First-principles data

orthorhombic Hf1 O8 Zr3 (space group No. 38), (001) in-plane biaxial strain of -1.5%
functional: MACE-MPA-0+D3(BJ) (machine-learned potential)
cell volume per atom: 11 Å3/atom

tetragonal C2 Hf1 Zr1 (space group No. 123)
functional: PBEsol
cell volume per atom: 12 Å3/atom

VTaO4 (space group Cmc21), at 5 GPa
functional: MACE-MPA-0 (machine-learned potential)
cell volume per atom: 12 Å3/atom

orthorhombic O4 Si1 Sn1 (space group No. 65), (001) in-plane biaxial strain of -0.5%
functional: rigid-ion Morse (force field)
cell volume per atom: 10 Å3/atom

orthorhombic O2 Si1 (space group No. 56), (100) in-plane biaxial strain of +2%
functional: optB88-vdW
cell volume per atom: 14 Å3/atom
experimental value: unstrained O2 Si1 (P3121): volume = 12.56 Å³/atom (diffraction)

monoclinic Ga2 In3 N6 Sc1 (space group No. 8)
functional: PET-OMAD-S+D3(BJ) (machine-learned potential)
cell volume per atom: 14 Å3/atom

tetragonal Co1 Fe1 Ni1 Pt1 (space group No. 99)
functional: EAM (force field)
cell volume per atom: 12 Å3/atom

rock-salt CdS (space group No. 225)
functional: LDA
cell volume per atom: 19 Å3/atom
experimental value: CdS (F-43m): volume = 24.81 Å³/atom (diffraction)

tetragonal TiH2, (001) in-plane biaxial strain of +0.8%
functional: PBEsol
cell volume per atom: 7 Å3/atom
experimental value: unstrained TiH2 (I4/mmm): volume = 7.25 Å³/atom (diffraction)

trigonal Al10 Ta1 W1 (space group No. 149), uniaxial strain ε = -1.2% along [11-20]
functional: SevenNet-l3i5 (machine-learned potential)
cell volume per atom: 16 Å3/atom

monoclinic Bi2 Ge2 S5 (space group No. 8)
functional: LDA
cell volume per atom: 23 Å3/atom

HfSi2O6 (space group C222)
functional: PET-OMAD-S (machine-learned potential)
cell volume per atom: 17 Å3/atom